DFT results

Task: estimate the PET-OMat-S (machine-learned potential) result for In2GaBi3 in I-4m2, no. 119 (remark: without LO-TO splitting).
Answer: highest-frequency Γ mode without LO–TO splitting 161 cm⁻¹

Task: estimate the PET-OMat-S (machine-learned potential) result for Be2Zn3S2Se3 in R3m (remark: without LO-TO splitting).
Answer: highest-frequency Γ mode without LO–TO splitting 586 cm⁻¹

Q: What does r2SCAN+D3(BJ) give for MgGa2Te4 in R-3m (remark: without LO-TO splitting)?
A: The highest-frequency Γ mode without LO–TO splitting is 265 cm⁻¹.

Q: What does r2SCAN give for magnesium carbonate (MgCO3) in P321, no. 150 (remark: without LO-TO splitting)?
A: The highest-frequency Γ mode without LO–TO splitting is 1468 cm⁻¹.
As measured, MgCO3 (R-3c) has a highest zone-centre phonon of 1446 cm⁻¹ (single crystal, Raman).